Task: estimate the DFT (LDA) result for ruthenium(VIII) oxide (RuO$_4$) [I$\bar{4}$2m] (at 1.5 GPa).
Answer: calculated band gap 1.96 eV

Task: estimate the PBEsol+SOC result for ZnZr [P4/nmm].
Answer: density of states within about 0.2 eV of the Fermi level 0.723 states/eV per atom and mean Fermi velocity 3.646 10⁵ m/s

Q: What does DFT (LDA) give for In2Al5P3As4 [R3m] (-4.5% uniaxial strain along [0001])?
A: The volume is 22.1 Å³ per atom.

Task: estimate the hybrid DFT (HSE06) result for Cd$_3$ZnO$_4$ [P$\bar{4}$3m] (+1% biaxial strain in the (110) plane).
Answer: calculated smallest direct gap 1.197 eV, energy relative to the unstrained cell 1.433 meV/atom and mean in-plane stress, positive in tension 1.535 GPa
When unstrained Cd3ZnO4 (alloy, Fm-3m) is measured, the optical gap is 2.8 eV.

Q: What does PET-OMat-S+D3(BJ) (machine-learned potential) give for MgCdS$_2$ [R3m]?
A: The mean lattice thermal conductivity at 300 K is 10.93 W/(m K), the lattice thermal conductivity across the c axis at 300 K is 12.27 W/(m K), the lattice thermal conductivity along the c axis at 300 K is 8.256 W/(m K) and the mean lattice thermal conductivity at 300 K with a single isotope of each element is 11.30 W/(m K).

Q: What does r2SCAN+D3(BJ) give for 4Hb-TaS2 [P63/mmc] (+1% biaxial strain in the (0001) plane)?
A: The lattice constant a is 3.375 Å, the lattice constant c is 23.67 Å, the density is 6.973 g/cm³, the mean distance to the nearest neighbour is 2.472 Å, the shortest distance from S to its first shell of neighbours is 2.466 Å and the longest distance from S to its first shell of neighbours is 2.478 Å.
In the lab, unstrained TaS2 (4Hb, P63/mmc) shows a = 3.332, c = 23.62 Å. In the lab, unstrained TaS2 (phase not stated) shows a density of 6.86 g/cm³.

Task: estimate the DFT (LDA) result for CdPb$_3$S$_4$ [Pm$\bar{3}$m] (remark: doubtful: it includes the strain energy of another functional's geometry).
Answer: energy of mixing from PbS and CdS in the Fm-3m structure 53.95 meV/atom

Q: What does DFT-PBEsol give for PdRh2Zn [I-4m2] (remark: doubtful)?
A: The Drude plasma energy (mean over directions) is 3.501 eV, the Drude plasma energy (in the basal plane) is 3.918 eV and the resistivity times mean free path, ρλ (along c) is 22.31 10⁻¹⁶ Ω m².

Q: What does GFN1-xTB (tight binding) give for Si5C [P-6m2]?
A: The volume is 18.3 Å³ per atom.

Task: estimate the MGGAC result for VSe2 [R3m].
Answer: net moment 0.33 μB per atom

Q: What does LDA (VWN) give for MoNiCu [P-6m2]?
A: The calculated band gap is 0.00 eV.

Q: What does r2SCAN+SOC give for Ta$_5$As$_2$P$_3$ [P$\bar{6}$m2]?
A: The volume is 16.4 Å³ per atom.